DFT results

the gas-phase dissociative electron attachment e⁻ + InMe2(CF3) → InMe2⁻ + CF3 by B2GP-PLYP-D3(BJ)//ωB97X-D3(BJ) (remark: not checked against measurements) → thermochemical threshold Eth(0 K) 1.51 eV
amorphous oxide with a metal composition of In:Ga:Zn = 4:2:3, mean spectrum of 8 random O atoms, pristine structure from quench run 1, 1 eV line broadening, absolute energy scale set by the measured peak of ZnO by LAK with a full core hole on r2SCAN geometries (remark: such values missed their lab check; a learned potential made the glass) → O K-edge onset energy (σ = 0.25 Mb) 531.65 eV, center of gravity of the O K-edge absorption from 528 to 548 eV 538.54 eV, position of the 1st of 2 absorption peaks at the O K edge 533.6 eV, photon energy of O K-edge absorption peak 2 of 2 538.4 eV
alpha-cobalt, V_{Co}-mediated Sn_{Co} diffusion, path: the lowest for long-range travel by RPBE (remark: a rival form or path lies close; this method missed its lab check) → lowest principal component of the activation elastic dipole tensor, transition state minus the orientation average of the ground state (positive if the crystal expands) -0.6 eV, middle principal value of the elastic dipole difference between the transition state and the orientational average of the ground state, positive for expansion 1.1 eV, largest eigenvalue of ΔPij = Pij(saddle) − ⟨Pij(ground state)⟩ averaged over orientations (positive for lattice expansion) 7.8 eV
MoP in P-6m2, free-standing 1.75 nm thick (0001) film, 11 atomic layers, both faces Mo-terminated, with 5.5 H atoms/nm² adsorbed in an ordered layer on the top face by DFT (r2SCAN) (remark: this method missed its lab check on elements' work functions) → WF (avg. of top and bottom faces) 4.15 eV
amorphous InGaZnO4 (cooled at 270 K/ps), O atom (bonded to 3 Ga and 1 Zn; to 2 Ga and 1 Zn without the defect; 2.50 Å from the defect) at an O vacancy holding two H (charge 0; as two H on metals; the missing O was bonded to 2 In and 2 Ga; nearest metals Ga at 1.8 Å, In at 2.1 Å, Ga at 2.4 Å, In at 2.5 Å and In at 3.6 Å) by DFT (r2SCAN) (remark: not checked against measurements; a learned potential made the glass; with the core hole its sign may differ) → initial-state chemical shift of the O 1s binding energy from its mean in the defect-free film 0.47 eV, initial-state O 1s core-level binding energy shift relative to the same atom in the defect-free structure -0.09 eV
InN in P63mc, inversion domain boundary of the type IDB* on (11-20) by DFT (r2SCAN) (remark: not checked against measurements) → planar fault energy 243 mJ/m²
α-cristobalite SiO₂(101) at a single-silanol coverage of 4.9 groups/nm², etch step (*CH2)SiF2(CH3) + H2O(g) → *CH3 + SiF2(CH3)(OH)(g) (H2O breaking the last Si-C back bond), 1.63 nm² surface cell by RPBE//r2SCAN+rVV10 (remark: not checked against measurements) → E_ads of the reactant (negative if bound) -0.32 eV, ΣE(isolated products) − ΣE(isolated reactants) -1.02 eV, reaction energy from separated reactants to separated products at the most favorable site found -1.06 eV, reaction energy from separated reactants to adsorbed products -0.80 eV, desorption energy E_des of the volatile product -0.21 eV
Cu(111) (clean surface), reaction Ru(EtCp)2 → C14H17Ru* + H* (by C-H scission; Ru(EtCp)2 = bis(ethylcyclopentadienyl)ruthenium) at a full inhibitor layer of trichloro(propyl)silane (bound by Si(nPr)Cl3 → SiC3H7Cl2* + Cl*; 2.0 per nm²), 1.48 nm² supercell by rev-vdW-DF2//r2SCAN+rVV10 (remark: not checked against measurements; the inhibitors move aside, over an unknown barrier) → ΔE, separated reactants → adsorbed products 0.56 eV
aqueous Si(OSiH₃)₂(OH)-OSiH₃ + F⁻ reaction (Si–O cleavage, SiO₂ cluster model), 3 added explicit waters, c(etchant) = 1 mol/L, along the associative path by LC-ωPBE-D3(BJ)/SMD//B3LYP-D4 (remark: this method missed its lab check) → ΔG(separated reactants → reactant complex) at 25 °C 24.6 kJ mol⁻¹, Gibbs free energy of the first transition state (Si-F bond formation) relative to the separated reactants at 25 °C 44.1 kJ mol⁻¹, G(adduct intermediate) − G(separated reactants) at 25 °C 33.2 kJ mol⁻¹, G_rel(TS2) at 25 °C (Si–O bond rupture, isolated reactants = 0) 84.8 kJ mol⁻¹, ΔG of the product complex vs. separated reactants (25 °C) 37.1 kJ mol⁻¹
shorted metal-insulator-metal capacitor with TiN(110) electrodes and a wurtzite AlN(0001) dielectric, thickness 8 cation planes, B1-TiN strained in plane to the ferroelectric, atomically sharp interfaces, monodomain by spin-polarized r2SCAN+rVV10 on geometries relaxed without spin (remark: the same calculation in r2SCAN+rVV10 missed its lab check; the electrode is strained by up to 6.0%; includes any change in the interface's bonding) → change in electron Schottky barrier height on polarization reversal (P away from minus toward the electrode) 1.55 eV
the gas-phase ligand exchange SiH2I2 + Al(CH3)3 → SiHI2CH3 + AlH(CH3)2 by ωB97X-D3(BJ) → length of the first reactant's silicon–hydrogen bond undergoing reaction 1.48 Å, Si–H Mayer bond order in the first reactant (reacting bond) 0.94, Hirshfeld atomic charge on silicon in reactant 1 0.24 e, separation between the Al and C atoms of the second reactant's reacting bond 1.96 Å, Al-C Mayer BO (reacting bond, reactant 2) 1.05, Hirshfeld (stockholder) charge of aluminum in the second reactant 0.59 e
CCC(ads) → C2(ads) + C(ads) on Al-terminated Al₃Ta(110) by optB88-vdW//rev-vdW-DF2 (remark: not checked against measurements) → ΔEr (each adsorbed species calculated separately) 2.13 eV
Si₀.₅Ge₀.₅(100)(2×1) with one H per dimer atom, etch step (*Si)2(*SiH)GeH + HF(g) → (*Si)(*SiH)GeHF + *SiH (HF breaking the Ge-Si back bond), four-coordinate germanium site, initial bond distances 1.54 Å to hydrogen and 2.40, 2.41 and 2.44 Å to silicon, 1.22 nm² cell by rev-vdW-DF2//r2SCAN+rVV10 (remark: not checked against measurements; one random arrangement of the alloy) → reactant adsorption energy before reaction (negative means binding) -0.19 eV, E(product) − E(separated reactants) 0.28 eV
gaseous dimethyl ether (Me2O), C atom (bonded to 3 H and O; one of 2 alike), isolated molecule by PBEsol ΔSCF on r2SCAN+rVV10 geometries → EB(C 1s) (E_vac = 0, calibrated to one experimental line) 292.22 eV, carbon 1s core-electron binding energy shift (ΔCEBE) from C bonded to 4 H in gaseous CH₄ 1.38 eV
adsorbed BF₃ on bare Ta(110), molecularly adsorbed at 0.81 per nm² by r2SCAN+rVV10 (remark: this method missed its lab check) → adsorption energy E_ads (negative = exothermic) -1.09 eV
the reaction SiHF2* → SiF2* + H* on Co/Si-terminated CoSi(100) by RPBE//rev-vdW-DF2 (remark: a stray imaginary mode, so a lower structure may lie near; no saddle was found on the path) → top of the proposed energy profile, referenced to the adsorbed reactant 0.16 eV
Si(100)-2×1:H, with a single H on every dimer atom, bis(cyclopentadienyl)ruthenium adsorbed, 1.18 nm² supercell by transition-state theory on HSE06-D3(BJ)//r2SCAN+rVV10 (remark: not checked against measurements) → Arrhenius activation energy of molecular desorption at 250 °C 0.57 eV, lg(k_des/s⁻¹), molecular desorption, T = 150 °C 9.4, lg(k_des/s⁻¹), molecular desorption, T = 250 °C 10.8, lg(k_des/s⁻¹), molecular desorption, T = 350 °C 11.6, lg(k_des/s⁻¹), molecular desorption, T = 450 °C 12.2
CCHCHCH(C)O* → CCHCHCHO* + C* on Ru(10-11) by rev-vdW-DF2 → r‡(C–C), breaking bond 2.15 Å, imaginary frequency of the transition state (magnitude, rigid slab) 358 cm⁻¹, net Bader charge on the adsorbate in the activated complex -1.45 e, zero-point energy correction to the forward activation energy -0.04 eV
freestanding anatase (I41/amd) TiO₂ (100) slab with 8 cation layers, 2×1 cell, with 2 × (O replaced by 2 F) on each face per 72 Å² cell by r2SCAN+rVV10 (remark: not checked against measurements) → γ_surf (mean of both faces, relative to the crystal and free HF and H2O at 0 K) 0.19 J/m2, surface reaction energy for HF on the bare film, per O swapped for 2 F with H₂O eliminated (negative if downhill) -1.745 eV, magnitude of the vacuum-level step across the film 0.00 eV, ionization potential change ΔI compared with the bare slab (bulk valence band top to vacuum level, both faces averaged) 1.27 eV
polar o-phase (Pca21) HfO₂ (010) film with 6 layers of metal ions and vacuum on both sides, polar axis [001], NH occupying surface O sites at a coverage of 2 per 26 Å² on each face by HSE06 on r2SCAN+rVV10 geometries (remark: not checked against measurements; sensitive to the arrangement of H; the k-mesh can miss a band edge) → ionization energy averaged over both surfaces 6.10 eV, E_vac − E_CBM averaged over both faces 1.65 eV, calculated energy gap (counting any surface states) 4.45 eV
CuCl + Al(C₂H₅)₃ → Cu(C₂H₅) + Al(C₂H₅)₂Cl ligand-exchange transition state in the gas phase, step 2 of 2 on the singlet surface by ωB97X-D3(BJ) → Cu–C Mayer bond order (longer extra bond linking the reactants) 0.13, Cu–H distance for the extra bond between the two reactants 1.79 Å, Mayer bond index of the additional Cu–H bond joining the two reactants 0.21, Hirshfeld partial charge summed over the first reactant's atoms 0.13 e
CuAl2 in I4/mcm, Co on Al's site by DFT (r2SCAN) → Co Bader charge -0.55 e, Co site moment, m(Co) 1.49 μ_B, trace of the relaxation volume tensor -5.9 Å³, nearest Co–Al separation 2.49 Å, nearest Co–Cu separation 2.62 Å
H₂S on hydroxylated rutile SnO₂(110) (4.7 terminal OH, 4.7 bridging OH per nm²), molecularly adsorbed at 0.78 per nm² by r2SCAN+rVV10 → net Bader charge of the adsorbate 0.02 e, E_vac(after adsorption) − E_vac(before adsorption) 0.22 eV
magnesium oxide (MgO), Ce dopant on a Mg site, +2 charge state, 1 × 10²⁰ defects per cm³, excluding phonon scattering by free carriers by HSE06 (partly with r2SCAN force constants) + T-matrix and Boltzmann transport (remark: the same calculation in r2SCAN missed its lab check on dopants that give free carriers) → ⟨τph-def⁻¹⟩ at 2 THz (mass difference only) 3.9 ns⁻¹, ⟨τph-def⁻¹⟩ at 3 THz (mass difference only) 71 ns⁻¹, ⟨τph-def⁻¹⟩ at 4 THz (mass difference only) 440 ns⁻¹, ⟨τph-def⁻¹⟩ at 6 THz (mass difference only) 58 ns⁻¹, ⟨τph-def⁻¹⟩ at 8 THz (mass difference only) 28 ns⁻¹, ⟨τph-def⁻¹⟩ at 12 THz (mass difference only) 22 ns⁻¹
O solutes at the asymmetric Σ75 52.2° (3 -4 0)/(2 -11 10) interface in fcc Ir, lowest arrangement found, 5.41 solute atoms per nm² by DFT-PBEsol (remark: not checked against measurements; the solute changed the boundary's structure; a lower structure may exist) → segregation energy from its most stable site in bulk Ir, mean per solute atom (negative if bound) -2.59 eV
amorphous oxide with a metal composition of In:Ga:Zn = 1:2:1, Ga atom (neighbours O at 1.82, 1.82, 1.85 and 1.86 Å; nearest metal In at 2.81 Å; 2.46 Å from the defect) at interstitial H (charge 0; as unbonded H; nearest metals Zn at 2.3 Å, Ga at 2.5 Å, Zn at 2.7 Å, Ga at 2.7 Å and In at 2.7 Å) by DFT (r2SCAN) (remark: a learned potential made the glass; this method's Ga and In couplings were 30 to 70% too small in two measured radicals; the isotropic part lacks core polarization; this form is never the stable one in HSE06) → ⁶⁹Ga isotropic HFC constant -51.8 MHz, smallest-magnitude principal component of the ⁶⁹Ga HFC tensor -50.0 MHz, ⁶⁹Ga hyperfine principal value (intermediate in magnitude) -51.4 MHz, ⁶⁹Ga HFC tensor principal value of greatest magnitude -54.0 MHz
Mg-doped polar orthorhombic ZrO₂ (Pca2₁) with Mg on 3.12% of cation sites and charge-compensating vacancies on 1.56% of O sites, in-plane lattice fixed to the polar phase's (001) plane at -1% biaxial strain, most stable orientation of this phase, one Zr₃₁MgO₆₃ special quasirandom structure by HSE06 on r2SCAN+rVV10 geometries (remark: not checked against measurements) → ΔE_HOMO relative to the polar Pca2_1 film, aligned at the anions 0.00 eV, CBM position referenced to the CBM of the polar Pca21 film, using anion alignment 0.00 eV
amorphous oxide with a metal composition of In:Ga:Zn = 3:1:1, In atom (bonded to 6 O; 3.60 Å from the defect) at an O vacancy (charge +2; the missing O was bonded to 2 In and 2 Zn; nearest metals Zn at 2.2 Å, In at 2.4 Å, In at 2.5 Å, Zn at 2.7 Å and Ga at 3.4 Å) by DFT (r2SCAN) (remark: such values missed their lab check, which had only other elements; a learned potential made the glass) → indium-115 quadrupolar coupling C_Q -113 MHz, ηQ 0.40
bare W(110), ordered monolayer of the phosphonic acid C12H11O3P (R-PO(OH)2 → RPO3H* + ½ H2, R = biphenyl-4-yl), 4.72 molecules per nm², 2 per cell by rev-vdW-DF2 (remark: not checked against measurements) → per-molecule reaction energy ΔEr (from the uncoated surface and gaseous reactant, ΔEr < 0 favorable) -3.60 eV, reaction energy per unit area relative to the uncoated surface and gas-phase molecules (negative = favorable) -17.0 eV/nm², surface work function prior to functionalisation 5.07 eV
molecule of O₂ occupying an interstice in an amorphous oxide of In and Ga in the atomic ratio 1:2, charge -2, as a peroxide ion, with O bonded to Ga at 1.95 Å, Ga at 2.01 Å, and O bonded to Ga at 2.07 Å, In at 2.41 Å by DFT (r2SCAN) (remark: a learned potential made the glass) → d(O–O) 1.484 Å, maximum harmonic wavenumber ν̃_max of the defect atoms, host held fixed 858 cm⁻¹, average Bader charge of those O atoms -0.72 e
A15 V3Si in Pm-3n by rev-vdW-DF2 → E_form -0.45 eV per atom; vs experimental value: formation enthalpy = -163 kJ/mol, or -0.423 eV per atom (give or take 0.018, at 298.15 K, by fluorine combustion calorimetry)
cubic yttrium oxide in Ia-3, vacancy on the O sublattice, charge +1, spin 1/2, about C1 symmetry, nucleus: O with 4 Y at 2.24 to 2.34 Å, 2.31 Å from the atom with the most spin by hybrid DFT (HSE06) → p contribution to the site's PAW-sphere spin magnetisation 0.006 electrons